rhombohedral TiTaC2 [R-3m] by DFT (PBE) -> cell volume per atom 10.7 Å³ per atom
SrCaTiSnO6 [Pmmm] by PET-OMAD-S+D3(BJ) (machine-learned potential) -> cell volume per atom 12.1 Å³ per atom
tetragonal strontium aluminum niobate [P4/mmm], uniaxial strain ∥ [100]: +1.5% by DFT (PBE) -> cell volume per atom 12.4 Å³ per atom
α-sodium carbonate by PET-OMAD-S (machine-learned potential) -> cell volume per atom 12.3 Å³ per atom [experimental value: Na2CO3 (C2/m): volume 11.39 Å³/atom (110 K, diffraction)]
monoclinic InCrV2O8 [C2/m], (001) biaxial strain, ε = -3% by PET-OMat-S (machine-learned potential) -> cell volume per atom 12.8 Å³ per atom
hcp Nb [P63/mmc] by PET-OMAD-S (machine-learned potential) -> cell volume per atom 18.1 Å³ per atom [experimental value: Nb (Im-3m): volume 18.07 Å³/atom (diffraction)]
monoclinic aluminum chloride [C2/m], (001) biaxial strain, ε = +2% by revPBE+D3(BJ) -> cell volume per atom 22.2 Å³ per atom [experimental value: unstrained AlCl3 (C2/m): volume 22.09 Å³/atom (diffraction)]
orthorhombic ordered Sn0.25Si0.75O2 [Cmmm] by DFT (PBEsol) -> cell volume per atom 9.0 Å³ per atom
monoclinic Sc2PCl2Br [P2/m] by PBE+D3(BJ) -> cell volume per atom 27.3 Å³ per atom
HfN [P63/mmc] by DFT (r2SCAN) -> cell volume per atom 11.5 Å³ per atom [experimental value: HfN (Fm-3m): volume 11.53 Å³/atom (diffraction)]
trigonal GePtS2Se2 [P3m1], (0001) biaxial strain, ε = +3% by PBE+D3(BJ) -> cell volume per atom 20.5 Å³ per atom
cesium-I, uniaxial strain ∥ [001]: -1.6% by vdW-DF2 -> cell volume per atom 85.3 Å³ per atom [experimental value: unstrained Cs (Im-3m): volume 111.66 Å³/atom (78 K, diffraction)]
LaAgO2 [R-3m], at 10 GPa by DFT-LDA -> cell volume per atom 17.3 Å³ per atom
trigonal HfZr2S6 [P-3m1], (0001) biaxial strain, ε = -4.5% by DFT-LDA -> cell volume per atom 18.6 Å³ per atom
monoclinic Ta2NbMoC4 [C2/m], (100) biaxial strain, ε = -0.75% by DFT (PBEsol) -> cell volume per atom 10.7 Å³ per atom
gamma-germanium nitride by PBE+D3(BJ) -> cell volume per atom 10.2 Å³ per atom
orthorhombic TiMo6 [Fmmm] by DFT (PBEsol) -> cell volume per atom 15.4 Å³ per atom
trigonal Ru2Ni5Ge2Si2 [P3m1] by DFT (PBEsol) -> cell volume per atom 12.5 Å³ per atom
monoclinic MgScSe2I [P2/m] by PET-OMat-S+D3(BJ) (machine-learned potential) -> cell volume per atom 26.7 Å³ per atom
cubic Ni2AuBi [Fm-3m] by revPBE -> cell volume per atom 16.2 Å³ per atom
rhombohedral ordered Cd0.4Zn0.6S [R3m], (11-20) biaxial strain, ε = -3% by DFT (PBEsol) -> cell volume per atom 20.8 Å³ per atom
trigonal ZrSn2SSe5 [P3m1] by PBE+D3(BJ) -> cell volume per atom 24.7 Å³ per atom
L12 Pt3Zn [Pm-3m] by PET-OMat-S (machine-learned potential) -> cell volume per atom 15.1 Å³ per atom [experimental value: volume 14.75 Å³/atom (diffraction)]
Cd2YNbO6 [Fm-3m] by DFT-LDA -> cell volume per atom 13.6 Å³ per atom